Calculations on TaCoNiSi2 (space group I-4m2) with GGA-PBEsol yield a D(E) averaged from about 0.2 eV below to about 0.2 eV above EF of 0.642 states/eV per atom. Calculations on Sr2GaTaO6 (strontium gallium tantalate) (space group #87) (-3% axial strain along [001] at fixed cross-section) with AM05 yield a calculated bandgap of 4.20 eV. Calculations on AuInSe2 (gold indium selenide) (space group #115) with GGA-PBEsol yield a formation enthalpy of -0.25 eV per atom. Calculations on TiHfCN (space group P4/mmm) (-2% biaxial strain in the (001) plane) with GGA-PBEsol (remark: without LO-TO splitting) yield a highest optical phonon frequency at Γ of 628 cm⁻¹. With HSE06@PBE, we obtain for CdSnO2 (cadmium tin oxide) (space group #129) (at a pressure of 3 GPa) a calculated direct band gap of 1.760 eV. Calculations on Ru2Ni intermetallic (space group #225) with GGA-PBEsol yield a formation enthalpy of 0.83 eV per atom. With MACE-MPA-0 (machine-learned potential), we obtain for InGaAlP3 (indium gallium aluminum phosphide) (space group #44) ((001) biaxial strain, ε = -1%) a volume per atom of 22.5 Å³/atom. With WC+SOC, we obtain for cubic rubidium trifluorozincate a calculated bandgap of 3.51 eV. With PBE0@PBE, we obtain for LiTaO3 (lithium metatantalate) (space group #15) a calculated bandgap of 6.76 eV. As measured, LiTaO3 (R3c) has a band gap of 4.53 eV (powder, diffuse reflectance). Calculations on FeCu2SSe2 (space group #156) (ε_[11-20] = +2%, uniaxial) with PET-OMat-S (machine-learned potential) yield a strain energy Es of -0.325 meV/atom and a uniaxial normal stress (compression negative) of 1.197 GPa. Calculations on zinc-blende boron nitride ((001) biaxial strain, ε = -2%) with MACE-MPA-0 (machine-learned potential) yield a volume per atom of 5.8 Å³/atom. As measured, unstrained BN (F-43m) has a volume of 5.91 Å³/atom (diffraction). With HSE06@PBE, we obtain for a sheet of BiSbTe3 (+0.75% biaxial strain in its plane) a calculated direct band gap of 1.385 eV. With GGA-PBEsol, we obtain for CaCo4O8 (space group R-3m) (-1% uniaxial strain along [0001]) (remark: doubtful: the average over energy may be far from the value at the Fermi level itself, and can even change the other way) a degree of spin polarisation around EF of -60.84 %. With GGA-PBE, we obtain for PbZrO3 (lead(II) zirconate) (space group #62) a formation enthalpy of -2.48 eV per atom. With GGA-PBEsol, we obtain for Na6ZnSn2 intermetallic (space group #12) ((010) biaxial strain, ε = -0.8%) a volume per atom of 27.1 Å³/atom. In experiments on unstrained Na6ZnSn2 (C2/m), the volume is 28.26 Å³/atom (293 K, diffraction). With rVV10, we obtain for PdCoAl4 intermetallic (space group #166) (at a pressure of 10 GPa) a volume per atom of 15.3 Å³/atom.